Computed values

O6 Sb1 Sr2 V1 (space group Pm, no. 6); PBE; atomic volume 16 Å3/atom
As1 In4 P2 Sb1 (space group P-42m, no. 111); LDA; atomic volume 27 Å3/atom
Ag2 Ge1 Si1 Ti2 (space group Pmn21, no. 31); r2SCAN; atomic volume 16 Å3/atom
alpha-CsCl (space group Pm-3m, no. 221); PBEsol; atomic volume 34 Å3/atom; vs lab value: volume = 35.04 Å³/atom (diffraction)
Cd2 Mg1 Se6 Zn3 (space group P31m, no. 157); LDA; atomic volume 24 Å3/atom
Mo1 O5 V1 (space group P4/n, no. 85); r2SCAN+D3(BJ); atomic volume 13 Å3/atom; vs lab value: volume = 13.30 Å³/atom (diffraction)
cubic CsCdBr3; rev-vdW-DF2; atomic volume 34 Å3/atom; vs lab value: volume = 30.28 Å³/atom (diffraction)
Hf2 S3 Se1 (space group Cm, no. 8); r2SCAN+D3(BJ); atomic volume 23 Å3/atom